Computed values

compound & space group & case & method & remark & result & expt. \\
\hline
HfZrO4 & Cmmm & - & PBEsol & - & elastic Debye temperature θ_D 528.6 K & - \\
tetragonal LaMoN₂ & P4/mmm, no. 123 & - & PET-OMat-S (machine-learned potential) & - & ΔH_f -1.08 eV/atom & - \\
monoclinic Rb₂ThSnS₄ & P2/m, no. 10 & - & r²SCAN & doubtful & hole effective mass (harmonic mean over directions) 0.567 m_e & - \\
V5NbC2N4 & Amm2 & - & r2SCAN+SOC & - & DOS near E_F (about ±0.4 eV) 0.334 states/eV per atom & - \\
monoclinic ordered Hg₀.₅Zn₀.₅Se₀.₇₅Te₀.₂₅ & Cm, no. 8 & +2.4% (001) biaxial strain, out-of-plane dimension fixed & Stillinger-Weber (force field) & without LO-TO splitting & highest phonon wavenumber at q = 0 (without LO–TO splitting) 292 cm⁻¹ & - \\
hexagonal LaPdSi & P-6m2, no. 187 & - & PBEsol & - & V/N 21.7 Å3/atom & - \\
Pb5S2Se3 & R3m & - & HSE06 & - & calculated energy gap 1.41 eV & - \\
trigonal In₄Al₂AsP₅ & P3m1, no. 156 & - & SCAN & - & ΔH_f -0.43 eV/atom & - \\
YZnGa & P63mc & - & HSE06 & - & DOS near E_F (about ±0.2 eV) 0.110 states/eV per atom; G_VRH 64.59 GPa; Hill-averaged Young's modulus 151.4 GPa; elastic constant C11 165.8 GPa; elastic constant C12 43.94 GPa; elastic constant C13 38.52 GPa & - \\
delta-HfN & - & uniaxially strained by +1.6% along [111], zero transverse strain & r²SCAN & - & phonon-limited basal-plane resistivity at 300 K 17.31 μΩ cm; phonon-limited resistivity along the c axis at 300 K 16.81 μΩ cm; e-ph coupling constant 1.007; conduction-electron mean free path at 300 K 4.021 nm & unstrained HfN (Fm-3m): resistivity = 33 μΩ cm (295 K, handbook value); unstrained HfN (NaCl type, Fm-3m): resistivity = 32 μΩ cm \\
rhombohedral CrF₆ & R-3, no. 148 & - & DD-RSH-CAM & - & calculated minimum direct band gap 5.708 eV & - \\
rhombohedral B₇N₆Sb & R3m, no. 160 & - & PET-OMat-S (machine-learned potential) & doubtful: the cell is unstable against strain in DFT & elastic constant C44 75.79 GPa; Poisson's ratio (Voigt–Reuss–Hill average) 0.235; polycrystalline longitudinal sound velocity 10.27 km/s; transverse elastic wave velocity in the polycrystal 6.045 km/s; elastic Debye temperature θ_D 1017 K & - \\
rhombohedral ordered In₀.₂₅Ga₀.₅Al₀.₂₅P & R3m, no. 160 & lattice fixed to that of InGa₂AlAs₄ & M08-HX & - & calculated minimum direct band gap 3.771 eV & - \\
monoclinic ordered GeS₀.₅Se₀.₅Te & C2, no. 5 & - & HSE06 & - & calculated energy gap 0.83 eV & - \\
monoclinic Pb₂Sn₂HgSe₅ & Cm, no. 8 & lattice fixed to that of Pb₂Sn₂HgS₅ & PBEsol & without LO-TO splitting & highest phonon wavenumber at q = 0 (without LO–TO splitting) 215 cm⁻¹ & - \\
tetragonal TiNbAl₂ & P4/mmm, no. 123 & - & PBEsol & - & calculated energy gap 0.00 eV & - \\